According to LAK, tungsten disilicide [Pnma, orthorhombic] has a mean density of states in a window of roughly ±0.4 eV centred on EF of 0.086 states/eV per atom.
According to DFT (r2SCAN), BaTiAs2O8 [C2/m] has a calculated band gap of 3.0 eV.
At the DFT (LDA) level, LiAgSnN₂ [P-4m2, tetragonal] shows a cell volume per atom of 14 Å3/atom.
At the r2SCAN+D3(BJ) level, InAlTeSe2 [Cm] (on the lattice of InAlTeS2) shows a hole effective mass (harmonic mean over directions) of 0.480 mₑ.
According to SOGGA, MgSn₅Se₆ [C2/m, monoclinic] (strained +3.6% in shear between [100] and [010]) has a ΔE vs. the undeformed cell of 3.129 meV/atom and a shearing stress (τ) of 1.105 GPa.
At the PBEsol+DMFT level, MoCo₅ [Cmmm, orthorhombic] shows a maximum long-time d-shell magnetic moment in the paramagnetic phase of 0.544 Bohr magnetons, a largest instantaneous d-electron local moment of 1.778 Bohr magnetons and a quasiparticle mass renormalization of 1.807.
At the MGGAC level, calcite-type gallium borate (lattice parameters set to IrBO₃ values) shows a median ħω of optical transitions of 11.93 eV.
According to BEEF-vdW, BaSiN₂O₈ [C2/m, monoclinic] (remark: doubtful) has a hole effective mass (harmonic mean over directions) of 2.191 mₑ.
According to r2SCAN+rVV10, Fe₂Pt₃Ni₇ [C2/m, monoclinic] has a formation energy of -0.2 eV atom⁻¹.
At the DFT (PBEsol) level, CaTa₂Sb₂O₁₁ [Cm, monoclinic] (remark: doubtful) shows a hole effective mass (harmonic mean over directions) of 3.407 mₑ.
At the DFT (r2SCAN) level, SrCrFeP₂ [I-4m2, tetragonal] shows an isotropic aggregate VS of 3.232 km/s and a Debye temperature (elastic) of 411.7 K.
At the DFT (LDA) level, Ni₃AgCu₂Sn₂ [R3m, rhombohedral] shows a mean density of states in a window of roughly ±0.2 eV centred on EF of 0.471 states/eV per atom.
At the HSE06+D3 level, CIN [R3m, rhombohedral] (at 4 GPa) shows a cell volume per atom of 21 Å3/atom.
At the DFT (r2SCAN) level, In₂PAs [Pm, monoclinic] (+2.4% (001) biaxial strain, out-of-plane dimension fixed) shows a ΔE vs. the undeformed cell of 14.10 meV/atom and an average in-plane stress (σxx + σyy)/2 (tensile > 0) of 3.279 GPa.
According to DFT (r2SCAN), yttrium ruthenate [Fd-3m, cubic] (-1% (001) biaxial strain) (remark: doubtful: the average over energy may be far from the value at the Fermi level itself, and can even change the other way) has a mean density of states in a window of roughly ±0.4 eV centred on EF of 0.240 states/eV per atom.
According to rMS-RPBEl, HfTa₂Ge₂ [P4/mbm, tetragonal] (+2% strain applied along the [110] axis) has a mean density of states in a window of roughly ±0.2 eV centred on EF of 0.281 states/eV per atom.
At the PET-MAD-S 1.6 (machine-learned potential) level, Sr₂MgPBi [P4/mmm, tetragonal] shows a formation energy of -0.9 eV atom⁻¹.
According to EAM (force field), Pt₂Pd₂Ni₅ [C2/m, monoclinic] has a Hill shear modulus of 53.52 GPa, a Young's modulus E in the Hill approximation of 146.8 GPa, a Poisson's ratio (Voigt–Reuss–Hill average) of 0.372, a longitudinal sound velocity vl (polycrystalline) of 4.454 km/s, an isotropic aggregate VS of 2.013 km/s and a Debye temperature (elastic) of 291.0 K.
According to vdW-DF-cx, MoAlOF₂ [P4/mmm, tetragonal] (lattice parameters set to MoInOF₂ values) (remark: doubtful) has a magnetization M of 0.0 μB per atom.
According to DFT (LDA), Zr₉Pd₁₁ [I4/m, tetragonal] (at 4 GPa) has a mean density of states in a window of roughly ±0.4 eV centred on EF of 0.886 states/eV per atom.
According to HSE06+D3(BJ), Ge₃Cl₈ [F-43c, cubic] (at 6 GPa) has a cell volume per atom of 23 Å3/atom.
At the DFT (PBEsol) level, BaSrGeAs₂ [P2₁, monoclinic] (-0.75% (001) biaxial strain) shows a hole effective mass (harmonic mean over directions) of 0.655 mₑ, a ΔE vs. the undeformed cell of 0.931 meV/atom and an average in-plane stress (σxx + σyy)/2 (tensile > 0) of -0.657 GPa.
According to DFT (r2SCAN), bcc iron has a cell volume per atom of 12 Å3/atom. Measurements on it find a volume of 11.76 Å³/atom (298 K, diffraction).
According to DFT (PBEsol), Y₃Co₂In₃ [P-62m, hexagonal] has a cell volume per atom of 21 Å3/atom.
At the PET-MAD-S 1.6 (machine-learned potential) level, Zn2SnGeN4 [Pmn21] shows a formation energy of -0.2 eV atom⁻¹.
At the SCAN level, YGe [P6₃/mmc, hexagonal] (starting model isostructural with NiAs) (remark: doubtful: it includes the strain energy of another functional's geometry) shows a ΔE (vs. Cmcm phase) of 361.2 meV/atom.
According to DFT (LDA), Cs₂Ca₂PAs [P4mm, tetragonal] has a hole effective mass (harmonic mean over directions) of 1.044 mₑ.
At the DFT (PBEsol) level, alpha-cristobalite-like carbon dioxide shows a conduction-band effective mass of 0.92 mₑ.
According to GFN1-xTB (tight binding), Ge₇Si₄C₃ [R3m, rhombohedral] (+2.4% (0001) biaxial strain, out-of-plane dimension fixed) has a mean density of states in a window of roughly ±0.4 eV centred on EF of 0.127 states/eV per atom.
According to DFT (PBEsol), Pb₂Sn₂HgS₅ [Cm, monoclinic] (Cm-ordered, unlike-pair fraction 50%) has a formation energy of -0.4 eV atom⁻¹.
According to DFT (r2SCAN), wurtzite indium phosphide [P6₃mc, hexagonal] has a cell volume per atom of 26 Å3/atom. Experimentally, InP (F-43m) has a volume of 25.41 Å³/atom (diffraction).
According to DFT (r2SCAN), Mo2WIn3O12 [C2/m] has a ρ of 6.947 g/cc, a ⟨dNN⟩ of 1.981 Å, a lattice parameter a of 9.254 Å, a lattice constant b of 6.794 Å, a length of lattice vector c of 7.397 Å and a conventional-cell β of 110.3 °.